First-principles data

HSE06 predicts that hexagonal titanium palladium germanide TiPdGe [P-6m2] has a DOS near E_F (about ±0.2 eV) of 0.304 states/eV per atom, a Hill shear modulus of 66.28 GPa, a Hill Young's modulus E_H of 175.4 GPa, an elastic stiffness c11 of 289.4 GPa, an elastic stiffness c12 of 164.6 GPa and an elastic stiffness c13 of 85.41 GPa.
PBEsol predicts that tetragonal cesium gold carbide CsAuC2 [P4_2/mmc] has an elastic stiffness c11 of 189.7 GPa, an elastic stiffness c12 of 2.80 GPa, an elastic stiffness c13 of 5.96 GPa, an elastic stiffness c33 of 13.48 GPa and an elastic stiffness c44 of 0.90 GPa.
PBEsol predicts that tetragonal intermetallic Ti4W5 [I4/mmm] (uniaxial strain ε = +1.2% along [100]) has a V/N of 15.9 Å³ per atom.
vdW-DF2 predicts that PbGeSi3 [Imm2] (on the lattice of SnGeSi3) (remark: doubtful: the gap is so narrow that the bands may be crossed or inverted) has a calculated direct gap E_g,dir of 0.396 eV.
r2SCAN gives tetragonal W2B (ditungsten boride) [I4/mcm] (uniaxial strain ε = -0.75% along [001]) a DOS near E_F (about ±0.2 eV) of 0.542 states/eV per atom, a strain energy E_s of 0.949 meV/atom and a longitudinal stress in uniaxial tension (+) or compression (−) of -3.126 GPa.
HSE06 gives Sr6FeCoC8 [P-1] a magnetization M of 0.12 Bohr magnetons per atom.
LDA gives hexagonal Ga4TeSe3 [P6_3mc] an effective mass of electrons of 0.07 m0.
HSE06 predicts that Hf4Ru5Zn [P4/mmm] (at 5 GPa) has a DOS near E_F (about ±0.2 eV) of 0.261 states/eV per atom.
HSE06 predicts that kesterite copper cadmium tin selenide has a V/N of 24.9 Å³ per atom. Experimentally, Cu2CdSnSe4 (I-42m) has a volume of 24.26 Å³/atom (diffraction).
r2SCAN gives Cs2H2Te [C2/c] (+2% biaxial strain in the (010) plane) a calculated band-gap energy of 3.08 eV.
PBEsol+DMFT predicts that tetragonal yttrium cobalt silicide YCo2Si2 [I4/mmm] has a largest local d moment surviving at long times in the paramagnet of 0.122 Bohr magnetons, a largest instantaneous d-shell magnetic moment of 1.369 Bohr magnetons and a m*/m_band of 1.236.
r2SCAN predicts that orthorhombic intermetallic RhNiPt2Al4 [Imm2] has a crystal density of 10.15 g/cm3, an average nearest-neighbour interatomic distance of 2.567 Å, an a-axis length of 5.934 Å, a lattice parameter b of 5.964 Å, a unit-cell edge length c of 12.20 Å and a mean distance between the Pt site and its first-shell neighbors of 2.677 Å.
PET-OMat-S (machine-learned potential) gives triclinic intermetallic Pd6CuAuIn2 [P-1] (-0.8% biaxial strain parallel to (001)) a V/N of 16.1 Å³ per atom.
r²SCAN+rVV10 gives rhombohedral Nb4SiC5 [R3m] a crystal density of 6.052 g/cm3, an average nearest-neighbour interatomic distance of 1.954 Å, an a-axis length of 3.090 Å, a unit-cell edge length c of 45.78 Å and a mean distance between the Nb site and its first-shell neighbors of 2.142 Å.
MEAM (force field) gives L12 TiPd3 [Pm-3m] (+2.4% biaxial strain in the (111) plane) (remark: without LO-TO splitting) a highest Γ-point phonon frequency of 266 cm⁻¹.
LDA gives Mg2Ni [Fm-3m] a DOS near E_F (about ±0.2 eV) of 0.386 states/eV per atom and a ⟨v_F⟩ of 7.702 10⁵ m/s.
r2SCAN gives cubic intermetallic Hf3Sn [Pm-3m] a real part of the complex refractive index at 589 nm of 2.300 and an imaginary refractive index (193 nm) of 2.581.
r2SCAN predicts that tetragonal zirconium selenide Zr5Se4 [I4/m] (uniaxial strain ε = -1% along [110]) has a DOS near E_F (about ±0.2 eV) of 0.609 states/eV per atom, a strain energy E_s of 0.569 meV/atom and a longitudinal stress in uniaxial tension (+) or compression (−) of -0.784 GPa.
PBEsol predicts that tetragonal zirconium titanium silicide ZrTi2Si2 [P4/mbm] (uniaxial strain ε = -3% along [001]) has a V/N of 15.6 Å³ per atom.
BEEF-vdW predicts that orthorhombic hafnium titanium tantalum silicide Hf3TiTa4Si4 [Amm2] (uniaxial strain ε = -2% along [010]) has a DOS near E_F (about ±0.4 eV) of 0.504 states/eV per atom, a strain energy E_s of 7.988 meV/atom and a longitudinal stress in uniaxial tension (+) or compression (−) of -7.371 GPa.
BEEF-vdW predicts that tetragonal intermetallic AuSnBi [I4mm] (constrained to the AgSnBi lattice) (remark: doubtful) has a DOS near E_F (about ±0.2 eV) of 0.502 states/eV per atom and a ⟨v_F⟩ of 7.641 10⁵ m/s.
PET-OMat-S (machine-learned potential) predicts that rhombohedral intermetallic Fe3Sn2 [R-3m] (uniaxial strain ε = +3% along [0001]) has a V/N of 16.6 Å³ per atom.
HSE06 predicts that tetragonal GeS2 (germanium disulfide) [I-42d] (+2% biaxial strain parallel to (100)) (remark: doubtful) has an out-of-plane strain ε_⊥ for the (100) orientation of -0.963 %.
PBEsol predicts that tetragonal titanium platinum sulfide TiPtS4 [I4_1md] has a DOS near E_F (about ±0.4 eV) of 0.514 states/eV per atom.
r2SCAN predicts that orthorhombic intermetallic Fe3Au5 [Cmmm] has a V/N of 15.8 Å³ per atom.
PBEsol predicts that SrZrTeO6 [P312] has an elastic stiffness c13 of 51.49 GPa, an elastic stiffness c33 of 91.27 GPa, an elastic stiffness c44 of 38.00 GPa, a Poisson's ratio (Voigt–Reuss–Hill average) of 0.302, a longitudinal wave speed c_L in a polycrystal of 5.431 km s⁻¹ and an aggregate shear-wave velocity V_S of 2.893 km s⁻¹.
r2SCAN gives orthorhombic magnesium mercury zinc telluride MgHgZn2Te4 [Amm2] a calculated direct gap E_g,dir of 0.924 eV.
TM predicts that Hf2Pt2Co2ZnGa [P-4m2] (+2.25% uniaxial strain along [110]) has a magnetization M of 0.37 Bohr magnetons per atom.
PET-OMat-S (machine-learned potential) gives PtNi7 [P-6m2] a softest optical mode frequency at q = 0 (negative if unstable) of 106.2 cm⁻¹.
r2SCAN gives Zr2N2Te [P-3m1] (+1.5% uniaxial strain along [11-20]) a V/N of 16.9 Å³ per atom.
HSE06 gives rhombohedral iron bismuth lead oxide FeBi2PbO6 [R3] (remark: doubtful: it includes the strain energy of another functional's geometry) a formation energy from the elements of -0.97 eV atom⁻¹.
MACE-MPA-0 (machine-learned potential) predicts that tetragonal intermetallic Ti2CrMo [P4/mmm] has a V/N of 15.1 Å³ per atom.